Calculated properties

Task: estimate the PBE result for VZr$_{3}$N$_{4}$ (space group Pm$\bar{3}$m) (+1% biaxial strain in the (001) plane).
Answer: density of states within about 0.4 eV of the Fermi level 0.287 states/eV per atom, largest spin moment on one atom 1.695 μB, energy relative to the unstrained cell 3.962 meV/atom and mean in-plane stress, positive in tension 5.514 GPa

Q: What does r²SCAN give for InCd$_{3}$ (space group Pm$\bar{3}$m)?
A: The density of states within about 0.2 eV of the Fermi level is 0.325 states/eV per atom and the mean Fermi velocity is 14.76 10⁵ m/s.

Task: estimate the PBEsol result for GaAlSc$_{2}$SiO$_{8}$ (space group Cm) (+2% biaxial strain in the (010) plane).
Answer: hole mass (harmonic mean over directions) 2.104 m_e, energy relative to the unstrained cell 8.406 meV/atom and mean in-plane stress, positive in tension 6.270 GPa

Task: estimate the PBEsol result for CoO (space group R3m) (-1% biaxial strain in the (0001) plane) (remark: doubtful: the cell's symmetry or starting geometry may have kept it from a lower structure).
Answer: net magnetic moment 0.00 μB per atom

Q: What does LAK give for Ni$_{3}$Rb$_{2}$S$_{4}$ (space group Fmmm) (-2.25% uniaxial strain along [010])?
A: The mean electron effective mass is 1.05 electron masses.

Task: estimate the LDA result for ZnMgSe$_{2}$ (space group R3m) (+0.75% biaxial strain in the (0001) plane).
Answer: strain normal to the (0001) plane -0.565 %

Q: What does PBEsol give for rock-salt RbBr (space group Fm-3m) (-1% biaxial strain in the (001) plane) (remark: without LO-TO splitting)?
A: The highest zone-center phonon frequency is 93 cm⁻¹.
In the lab, RbBr (Fm-3m) shows a highest zone-centre phonon of 88 cm⁻¹ (film, far-infrared transmission).

Q: What does PBEsol give for GaFe$_{3}$B (space group Pm$\bar{3}$m) (spins alternating (111) planes)?
A: The density of states within about 0.4 eV of the Fermi level is 1.005 states/eV per atom, the largest spin moment on one atom is 1.445 μB and the energy relative to the ferromagnetic start is 59.64 meV per Fe atom.